Crystal  Space group  System  Functional  Calculated E_g^dir [eV]  experiment
boron nitride  P-6m2  -3% biaxial strain in the (0001) plane  HSE03  5.831  BN (hexagonal (layered), P63/mmc): smallest direct gap 6.42 eV (film, 300 K, photocurrent excitation spectroscopy)
HfPtSi  F-43m  -1.5% biaxial strain in the (111) plane  PBE0@PBE  3.308  -
MgTiSe3  R-3  -  PBEsol+U  1.043  -
wurtzite gallium nitride  P63mc  -  HSE06+D3(BJ)  3.241  band gap 3.45 eV (298 K, direct)
ScInN2  P4/mmm  -1% biaxial strain in the (001) plane  HSE06  2.240  -
ScInGaN3  P3m1  +2.25% biaxial strain in the (0001) plane  HSE06  2.741  -
HfSiC2  R3m  +1% biaxial strain in the (0001) plane  HSE06@PBE  2.160  -
zinc-blende GaAs  F-43m  +1.5% biaxial strain in the (001) plane  GW (G0W0 from PBE)  0.737  unstrained GaAs (zincblende, F-43m): band gap 1.4 eV
InYNAs  P3m1  -  LDA  0.767  -
InB3N4  P-43m  +0.75% biaxial strain in the (001) plane  HSE06@PBE  4.545  -
perovskite KZnF3  Pm-3m  -  PBE0@PBE  8.710  -
TlBiS2  R-3m  -  GW (G0W0 from PBEsol)  0.527  band gap 0.4 eV
GaBP2  P3m1  at 3 GPa  HSE06@PBE  1.912  -
antifluorite rubidium sulfide  -  -  PBE0@PBE  4.191  -
cubic zinc telluride  -  -3.6% biaxial strain in the (001) plane  PBEsol  1.278  unstrained ZnTe (cubic, F-43m): band gap 2.26 eV (300 K)
calcium fluoride  Fm-3m  -1% biaxial strain in the (001) plane  LDA  7.328  unstrained CaF2 (Fm-3m): smallest direct gap 12.1 eV (far-UV reflectance)
GaAlAs2  P3m1  -  revTPSS  0.895  -
akimotoite (magnesium metasilicate)  R-3  at 12 GPa  HSE06@PBE  8.750  MgSiO3 (enstatite, Pbca) at ambient pressure: band gap 8.8 eV (300 K, normal-incidence specular reflectance)
wurtzite zinc oxide  -  +0.8% biaxial strain in the (0001) plane  WC  0.920  unstrained ZnO (P63mc): band gap 3.3 eV (298 K)
matlockite-type SrFBr  P4/nmm  -  PBEsol  5.022  -
KLiSe  P4/nmm  -  GW (G0W0 from PBE)  4.272  -
cubic SrF2  Fm-3m  -  PBEsol  6.946  -
sellaite (magnesium fluoride)  -  -2% uniaxial strain along [001]  HSE06  9.432  unstrained MgF2 (P42/mnm): optical gap 11.8 eV (single crystal, approximate one-photon absorption edge)
TiSi3C4  P-4m2  -1% biaxial strain in the (001) plane  PBE  1.339  -